Simulation summary

[rev-vdW-DF2] B1 Ta1 [Cmcm]: density of states within about 0.4 eV of the Fermi level = 0.211 states/eV per atom
[PBEsol] (010) Au3 In2 Sn1 surface [P21/m], 3.8 Å film (remark: doubtful): density of states within about 0.2 eV of the Fermi level = 0.481 states/eV per atom
[HSE06] (010) Br1 Cs1 F2 Sn1 surface [Cm], 7.1 Å film: calculated band gap = 4.10 eV
[OFR2] V4AlC2P [P-6m2]: density of states within about 0.2 eV of the Fermi level = 0.471 states/eV per atom
[PBEsol] Ca1 Co1 Si1 [P4/nmm]: density of states within about 0.2 eV of the Fermi level = 0.613 states/eV per atom
[r2SCAN+D3(BJ)-ATM] GeGaSbSe, Au substituting for Ge in a sheet, 1 in 9 (remark: doubtful): net spin moment of the cell = 0.500 μB, largest spin moment on one atom = 0.056 μB
[r²SCAN] (0001) Cl3 Np1 surface [P63/m], 4.2 Å film: ionization potential = 5.17 eV
[HSE06] AgTeO3 [P21/m], As substituting for Te (6-fold site), 1 in 8: calculated widest gap near the Fermi level = 2.212 eV, calculated gap between filled and empty levels = 0.000 eV, net spin moment of the cell = 1 μB, largest spin moment on one atom = 0.206 μB
[LDA] 4H-Ge, Ir_Ge (site 2 of 2), 1 in 32 (remark: doubtful: it includes the strain energy of another functional's geometry): substitution energy = 0.94 eV
[r²SCAN] Mg1 Ru2 Sc3 [P4/mmm], Ir_Ru, 1 in 8: lattice constant a = 3.235 Å, lattice constant c = 10.84 Å, mean distance from the doped site to its 8 nearest neighbours = 2.774 Å, change in volume per atom = 0.120 %
[PBEsol] Ge3 Np1 [P4/mmm], O_i^×, 32-atom cell: density of states within about 0.4 eV of the Fermi level = 1.355 states/eV per atom, spin polarisation near the Fermi level = -0.08 %, net spin moment of the cell = 0.177 μB, largest spin moment on one atom = 3.020 μB
[r²SCAN] In1 N6 Sc5 [Pmmm], N_i^×, 48-atom cell: net spin moment of the cell = 1 μB, largest spin moment on one atom = 0.195 μB
[PBEsol] (10-11) Ga4 Mn3 surface [R-3m], 3.5 Å film (remark: doubtful): density of states within about 0.2 eV of the Fermi level = 0.603 states/eV per atom, spin polarisation near the Fermi level = -32.50 %
[vdW-DF-cx] Ba3 C3 N3 Rh1 [P63/m]: calculated smallest direct gap = 1.219 eV
[r²SCAN] scheelite-type ScVO4 [I41/a], neutral Sc vacancy, 24-atom cell: mean outward shift of the defect site's first shell of neighbours = 0.143 Å, largest shift of a host atom = 0.267 Å
[r2SCAN+SOC] La6 P5 S1 [C2/m], V_La^× (site 2 of 2), 36-atom cell: density of states within about 0.4 eV of the Fermi level = 0.136 states/eV per atom
[r²SCAN] PbSn5Te6 [C2/m]: shortest distance between two atoms = 3.164 Å
[HSE06] Ta2Ru [P4/mmm], (110) surface, 9.0 Å film: calculated band gap = 0.00 eV
[PBEsol] Cu2 Ge1 Te3 [Cm]: elastic Debye temperature = 219.5 K
[r²SCAN] Ca1 Cu2 P2 [I4/mmm]: lattice constant a = 3.997 Å, lattice constant c = 9.729 Å
[r²SCAN] PtNiF2 [R-3m], neutral F interstitial, 36-atom cell: largest shift of a host atom = 0.284 Å
[HISS] (101) Al1 B2 Fe2 surface [P4/mbm], 8.8 Å film: calculated band gap = 0.00 eV [experimental value: bulk Al1 B2 Fe2 (Cmmm): band gap = 0 eV (metallic, no gap)]
[r²SCAN] Ir3Cu4Al3 [P2/m], (100) surface, 22.5 Å film: mean distance to the nearest neighbour = 2.499 Å, distance between the film's outermost nuclei = 20.73 Å, shortest distance between two atoms = 2.423 Å
[rVV10] (110) F3 In2 surface [C2/m], 8.2 Å film (remark: doubtful: it includes the strain energy of another functional's geometry): surface energy = 0.33 J/m²